Compound & Space group & System & expt. & Functional & Remark & E$_{f}$ [eV/atom] \\
\hline
Pb3CoRhO6 & C2/c & - & - & PBE+U & - & -1.3 \\
Ge$_{2}$OF$_{2}$ & C2/m, monoclinic & - & - & DFT (LDA) & doubtful: it includes the strain energy of another functional's geometry & -1.9 \\
Fe$_{2}$Ni & Fd$\bar{3}$m, cubic & - & - & DFT (LDA) & doubtful: it includes the strain energy of another functional's geometry & 0.2 \\
ScGa$_{3}$Al$_{2}$N$_{6}$ & Cm, monoclinic & - & - & DFT-PBE & - & -0.9 \\
La$_{6}$HgInC$_{2}$ & P4/mmm, tetragonal & - & - & DFT-PBEsol & - & -0.3 \\
Ca$_{3}$PbF$_{8}$ & Pm$\bar{3}$m, cubic & - & - & rSCAN & doubtful: it includes the strain energy of another functional's geometry & -3.8 \\
NaMgPt$_{4}$ & P$\bar{6}$, hexagonal & - & - & PW91 & doubtful: it includes the strain energy of another functional's geometry & -0.3 \\
gamma-TiCu & P4/nmm, tetragonal & - & formation enthalpy -22.2 kJ/mol (powder, calorimetry) & DFT-r2SCAN & doubtful: it includes the strain energy of another functional's geometry & -0.1 \\
CuScSe2 & I41/amd & - & - & WC & doubtful: it includes the strain energy of another functional's geometry & -1.0 \\
W4S3Se5 & Cm & Cm order with 55% unlike pairs & - & r²SCAN+D3(BJ) & - & -0.7 \\
In4Ga3Sb7 & R3m & R3m order with 14% unlike pairs & - & DFT-PBEsol & - & -0.1 \\
Ta$_{3}$SnTe$_{6}$ & P6$_{3}$/mcm, hexagonal & - & - & MACE-MPA-0 (machine-learned potential) & - & -0.3 \\
2H-SiC & P63mc & - & SiC (phase not stated): formation enthalpy -15 kcal/mol (298 K) & PBE+D3(BJ) & - & -0.3 \\
BiSbSTe$_{2}$ & R3m, rhombohedral & - & - & PBE+D3 & doubtful: it includes the strain energy of another functional's geometry & -0.2 \\
InVNAs & P3m1, trigonal & - & - & DFT-PBE & - & -0.2 \\
WMo3N4 & C2/m & - & - & DFT-PBE & - & -0.3 \\
SnZnSSe & R3m, rhombohedral & - & - & DFT (LDA) & - & -0.5 \\
Ge2SbScTe5 & P3m1 & - & - & vdW-DF-C09 & - & -0.4 \\
ordered PbSi$_{0.5}$Ge$_{1.5}$ & P3m1, trigonal & - & - & DFT (LDA) & - & 0.3 \\
ordered Si$_{0.5}$Sn$_{0.5}$ & Fm$\bar{3}$m, cubic & - & - & PW91 & - & 0.4 \\
ordered In$_{0.5}$Al$_{0.5}$N & P$\bar{6}$m2, hexagonal & - & - & PET-OMat-S (machine-learned potential) & - & -0.3 \\
Ti12In2TlSn & P-6m2 & - & - & rev-vdW-DF2 & doubtful: it includes the strain energy of another functional's geometry & -0.2 \\
HfSn$_{3}$O$_{8}$ & P$\bar{4}$m2, tetragonal & - & - & DFT-PBE & - & -2.0 \\
YInAl$_{2}$N$_{4}$ & Pmmm, orthorhombic & - & - & PET-MAD-S 1.6 (machine-learned potential) & - & -0.9 \\